Computed values

Q: What does a learned potential, at 300 K with vibrations, on a structure that the potential relaxed and DFT didn't give for trigonal Hf₉Li₂Mg₄N₁₄ [P3̄m1, no. 164]?
A: The volume at 300 K from a machine-learned potential including vibrational effects is 11.18 A^3/atom.

Q: What does a learned potential, at 300 K with vibrations, on a structure that the potential relaxed and DFT didn't give for hexagonal Ir₃NZr₅ [P6₃/mcm, no. 193]?
A: The volume at 300 K from a machine-learned potential including vibrational effects is 17.00 A^3/atom.

Task: estimate the a learned potential, at 300 K with vibrations, on a structure that the potential relaxed and DFT didn't result for hexagonal Ir₃STa₂Zr₃ [P6₃/mcm, no. 193].
Answer: volume at 300 K from a machine-learned potential including vibrational effects 17.40 A^3/atom

Task: estimate the a learned potential, at 300 K with vibrations, on a structure that the potential relaxed and DFT didn't result for orthorhombic LaSi₄SrTc₄ [Cmmm, no. 65].
Answer: volume at 300 K from a machine-learned potential including vibrational effects 18.24 A^3/atom

Task: estimate the a learned potential, at 300 K with vibrations, on a structure that the potential relaxed and DFT didn't result for Na2Sr2SnO5 [C2].
Answer: volume at 300 K from a machine-learned potential including vibrational effects 14.72 A^3/atom

Q: What does a learned potential, at 300 K with vibrations, on a structure that the potential relaxed and DFT didn't give for Ba2Au3Ge5 [Ibam]?
A: The volume at 300 K from a machine-learned potential including vibrational effects is 22.33 A^3/atom.

Q: What does a learned potential, at 300 K with vibrations, on a structure that the potential relaxed and DFT didn't give for orthorhombic Cd₂LuNi [Cmcm, no. 63]?
A: The volume at 300 K from a machine-learned potential including vibrational effects is 19.40 A^3/atom.

Q: What does a learned potential, at 300 K with vibrations, on a structure that the potential relaxed and DFT didn't give for hexagonal SnZr₇ [P6̄m2, no. 187]?
A: The volume at 300 K from a machine-learned potential including vibrational effects is 22.63 A^3/atom.

Task: estimate the a learned potential, at 300 K with vibrations, on a structure that the potential relaxed and DFT didn't result for tetragonal Cu₃Hg₄InPd₂ [P4/mmm, no. 123].
Answer: volume at 300 K from a machine-learned potential including vibrational effects 16.47 A^3/atom

Task: estimate the a learned potential, at 300 K with vibrations, on a structure that the potential relaxed and DFT didn't result for hexagonal Bi₃CdZr₅ [P6₃/mcm, no. 193].
Answer: volume at 300 K from a machine-learned potential including vibrational effects 22.42 A^3/atom

Task: estimate the a learned potential, at 300 K with vibrations, on a structure that the potential relaxed and DFT didn't result for orthorhombic In₃Pd₂Sn [Pmma, no. 51].
Answer: volume at 300 K from a machine-learned potential including vibrational effects 21.52 A^3/atom

Task: estimate the a learned potential, at 300 K with vibrations, on a structure that the potential relaxed and DFT didn't result for tetragonal CuGa₉LaRh₆ [I4mm, no. 107].
Answer: volume at 300 K from a machine-learned potential including vibrational effects 15.21 A^3/atom

Task: estimate the a learned potential, at 300 K with vibrations, on a structure that the potential relaxed and DFT didn't result for Li2MnZr2I12 [P-31m].
Answer: volume at 300 K from a machine-learned potential including vibrational effects 36.11 A^3/atom

Measurements on OsTe2 (Pa-3) find a volume of 21.81 Å³/atom (diffraction).
Q: What does a learned potential, at 300 K with vibrations, on a structure that the potential relaxed and DFT didn't give for pyrite-type OsTe₂?
A: The volume at 300 K from a machine-learned potential including vibrational effects is 21.88 A^3/atom.

Q: What does a learned potential, at 300 K with vibrations, on a structure that the potential relaxed and DFT didn't give for rhombohedral BaPtSr [R3m, no. 160]?
A: The volume at 300 K from a machine-learned potential including vibrational effects is 40.83 A^3/atom.

Task: estimate the a learned potential, at 300 K with vibrations, on a structure that the potential relaxed and DFT didn't result for HoIn9 [Cmmm].
Answer: volume at 300 K from a machine-learned potential including vibrational effects 25.39 A^3/atom

Q: What does a learned potential, at 300 K with vibrations, on a structure that the potential relaxed and DFT didn't give for orthorhombic P₃Pd₅Sr [Cmcm, no. 63]?
A: The volume at 300 K from a machine-learned potential including vibrational effects is 16.78 A^3/atom.

In the lab, Ga4Ni3 (Ia-3d) shows a volume of 13.27 Å³/atom (diffraction).
Task: estimate the a learned potential, at 300 K with vibrations, on a structure that the potential relaxed and DFT didn't result for orthorhombic Ga₄Ni₃ [Cmmm, no. 65].
Answer: volume at 300 K from a machine-learned potential including vibrational effects 13.37 A^3/atom

Task: estimate the a learned potential, at 300 K with vibrations, on a structure that the potential relaxed and DFT didn't result for orthorhombic PSc₃ [Pnma, no. 62].
Answer: volume at 300 K from a machine-learned potential including vibrational effects 20.57 A^3/atom

Task: estimate the a learned potential, at 300 K with vibrations, on a structure that the potential relaxed and DFT didn't result for cubic AuTi₆Zn [Fm3̄m, no. 225].
Answer: volume at 300 K from a machine-learned potential including vibrational effects 16.67 A^3/atom

In the lab, ZrB2 (P6/mmm) shows a volume of 10.18 Å³/atom (diffraction).
Q: What does a learned potential, at 300 K with vibrations, on a structure that the potential relaxed and DFT didn't give for AlB2-type ZrB2 [P6/mmm]?
A: The volume at 300 K from a machine-learned potential including vibrational effects is 10.23 A^3/atom.

Task: estimate the a learned potential, at 300 K with vibrations, on a structure that the potential relaxed and DFT didn't result for cubic La₃NaO₄ [Pm3̄m, no. 221].
Answer: volume at 300 K from a machine-learned potential including vibrational effects 16.14 A^3/atom

Task: estimate the a learned potential, at 300 K with vibrations, on a structure that the potential relaxed and DFT didn't result for cubic Ga₂LiNi [Fm3̄m, no. 225].
Answer: volume at 300 K from a machine-learned potential including vibrational effects 12.85 A^3/atom

Measurements on CoZr2 (I4/mcm) find a volume of 18.62 Å³/atom (diffraction).
Task: estimate the a learned potential, at 300 K with vibrations, on a structure that the potential relaxed and DFT didn't result for tetragonal CoZr₂ [I4/mcm, no. 140].
Answer: volume at 300 K from a machine-learned potential including vibrational effects 18.37 A^3/atom

Q: What does a learned potential, at 300 K with vibrations, on a structure that the potential relaxed and DFT didn't give for trigonal Cl₁₂Li₂MnZr₂ [P312, no. 149]?
A: The volume at 300 K from a machine-learned potential including vibrational effects is 22.78 A^3/atom.

Q: What does a learned potential, at 300 K with vibrations, on a structure that the potential relaxed and DFT didn't give for cubic BaSb₁₂Tc₄ [Im3̄, no. 204]?
A: The volume at 300 K from a machine-learned potential including vibrational effects is 24.78 A^3/atom.

In experiments on GaPd (P213), the volume is 14.68 Å³/atom (295 K, diffraction).
Task: estimate the a learned potential, at 300 K with vibrations, on a structure that the potential relaxed and DFT didn't result for cubic GaPd [P2₁3, no. 198].
Answer: volume at 300 K from a machine-learned potential including vibrational effects 14.67 A^3/atom

Q: What does a learned potential, at 300 K with vibrations, on a structure that the potential relaxed and DFT didn't give for orthorhombic BMoNi₂ [Cmcm, no. 63]?
A: The volume at 300 K from a machine-learned potential including vibrational effects is 10.39 A^3/atom.

Task: estimate the a learned potential, at 300 K with vibrations, on a structure that the potential relaxed and DFT didn't result for PrPdIn5 [P4/mmm].
Answer: volume at 300 K from a machine-learned potential including vibrational effects 23.54 A^3/atom

Task: estimate the a learned potential, at 300 K with vibrations, on a structure that the potential relaxed and DFT didn't result for tetragonal B₂Cu₂Ir₅Si [P4/mbm, no. 127].
Answer: volume at 300 K from a machine-learned potential including vibrational effects 12.15 A^3/atom

Q: What does a learned potential, at 300 K with vibrations, on a structure that the potential relaxed and DFT didn't give for cubic InLiSc₂ [Fm3̄m, no. 225]?
A: The volume at 300 K from a machine-learned potential including vibrational effects is 21.45 A^3/atom.

Task: estimate the a learned potential, at 300 K with vibrations, on a structure that the potential relaxed and DFT didn't result for LiZn12 [I4/mmm].
Answer: volume at 300 K from a machine-learned potential including vibrational effects 15.84 A^3/atom